{"compound": "InAlSb2", "space_group": "R3m", "system": "under 0.5 GPa", "method": "HSE06@PBE", "theoretical band gap [eV]": 0.9}
{"compound": "PtNi2Al3", "space_group": "Fmm2", "system": "+1.2% uniaxial strain along [100]", "method": "DFT-PBEsol", "density of states within about 0.2 eV of the Fermi level [states/eV per atom]": 0.393, "energy relative to the unstrained cell [meV/atom]": 1.195, "uniaxial stress, positive in tension [GPa]": 2.469}
{"compound": "CdI2 (cadmium iodide)", "system": "free-standing 2D crystal", "method": "DFT-PBE", "remark": "without LO-TO splitting", "highest zone-center phonon frequency [cm-1]": 152}
{"compound": "wurtzite magnesium telluride", "system": "uniaxial strain ε = +3% along [1-100]", "method": "DFT-PBEsol", "volume [Å³/atom]": 34, "experimental value": "unstrained MgTe (P63mc): volume 33.00 Å³/atom (diffraction)"}
{"compound": "LiGaTi2O6", "space_group": "P4/mmm", "method": "DFT-PBE", "volume [Å³/atom]": 11}
{"compound": "Nb3Mo3Al2", "space_group": "R32", "system": "(0001) plane strained biaxially by -1%", "method": "rSCAN", "density of states within about 0.2 eV of the Fermi level [states/eV per atom]": 0.916}
{"compound": "ScCuS2", "space_group": "P3m1", "method": "DFT-PBE", "lattice constant a [Å]": 3.756, "lattice constant c [Å]": 6.025, "density [g/cm³]": 3.894, "mean distance to the nearest neighbour [Å]": 2.360, "experimental value": "a = 3.733, c = 6.098 Å (trigonal, single crystal)"}
{"compound": "NaLiBa2As2", "space_group": "P-62m", "system": "(10-10) plane strained biaxially by -1.5%", "method": "DFT-PBE", "lattice constant c [Å]": 9.340, "density [g/cm³]": 4.331, "mean distance to the nearest neighbour [Å]": 3.076, "shortest distance from Na to its first shell of neighbours [Å]": 3.068, "longest distance from Na to its first shell of neighbours [Å]": 3.796, "strain normal to the (10-10) plane [%]": 1.552}